DFT results

HSEsol run on SrBePH (space group P3m1, trigonal), constrained to the CaBePH lattice finished: calculated VBM–CBM gap = 1.8 eV
optB88-vdW run on Rh (space group P6₃/mmc, hexagonal), -2% equibiaxial strain in (0001) finished: calculated VBM–CBM gap = 0.0 eV [experiment: unstrained Rh (Fm-3m): band gap 0 eV (a metal, no gap)]
HSE06 run on Ra₂Fe₄AsP₃ (space group Amm2, orthorhombic) finished: calculated VBM–CBM gap = 0.0 eV
HSE06 run on MgAg₂GeSe₄ (space group I-4, tetragonal) finished: calculated VBM–CBM gap = 1.6 eV